First-principles data

According to HSE06, Cd3HgSTe3 [No. 6] (P = 3 GPa) has a lattice constant a of 7.255 Å, a lattice constant b of 4.422 Å, a lattice constant c of 7.674 Å, a density of 6.426 g/cm³, a mean distance to the nearest neighbour of 2.647 Å and a shortest distance from S to its first shell of neighbours of 2.527 Å.
At the MACE-MPA-0 (machine-learned potential) level, the hafnium zirconium nitride Hf2Zr2N3 [No. 139] shows a formation energy of -1.60 eV/atom.
According to r2SCAN, Cs2WO2S2 [No. 15] has a lowest optical phonon at the zone centre (negative if imaginary) of 23.94 cm⁻¹, a mean electronic relative permittivity of 3.087 and a long-wavelength refractive index (mean over directions) of 1.757.
According to TASK, CaMgPH [No. 166] (biaxially strained by +2% in the (11-20) plane) has a calculated smallest direct gap of 3.240 eV.
According to r2SCAN, In2ZrF6 [C2/m] (+2% uniaxial strain along [100]) has a volume of 19.6 Å³/atom.
At the GW (G0W0@PBEsol) level, Si2N2O [Cmc21] (-1.6% biaxial strain in the (100) plane) shows a calculated band gap of 7.31 eV.
At the HISS+SOC level, L12 TiPt3 [Pm-3m] (at 8 GPa) shows a density of states within about 0.2 eV of the Fermi level of 0.196 states/eV per atom and a mean Fermi velocity of 3.617 10⁵ m/s.
At the PBEsol level, the potassium cobalt arsenide KCo2As2 [No. 139] shows a phonon-limited resistivity at 300 K of 23.6 μΩ cm.
At the PET-OMAD-S (machine-learned potential) level, the titanium zinc antimonide Ti2ZnSb3 [No. 115] (remark: without LO-TO splitting) shows a highest zone-center phonon frequency of 252 cm-1.
According to r2SCAN, the silver indium gallium selenide Ag2InGaSe4 [No. 82] (remark: without LO-TO splitting) has a highest zone-center phonon frequency of 235 cm-1.
According to r2SCAN, SrAl4O7 [C2/c] (-2% uniaxial strain along [010]) has a calculated smallest direct gap of 4.586 eV. In the lab, SrAl4O7 (C2/c) shows an optical gap of 5.11 eV (powder, doped with 15% Dy3+, combustion synthesis, UV absorption).
At the CAM-B3LYP level, InGa2BSb3P [Cm] shows a calculated band gap of 2.05 eV.
According to r2SCAN+D3(BJ)-ATM, H2GaCl5 [No. 1] has a calculated band gap of 4.94 eV.
At the r2SCAN level, CsCl-type potassium hydride [No. 221] (biaxially strained by +1.2% in the (001) plane) (remark: doubtful) shows a volume of 19.6 Å³/atom. In the lab, unstrained KH (Fm-3m) shows a volume of 23.15 Å³/atom (diffraction).
At the HSE06 level, RbLi2InBr5Cl [No. 1] (P = 2 GPa) shows a calculated band gap of 4.30 eV.
At the r2SCAN+D4 level, CsAuZnTeSe [No. 12] shows a mean electron effective mass of 0.33 m_e.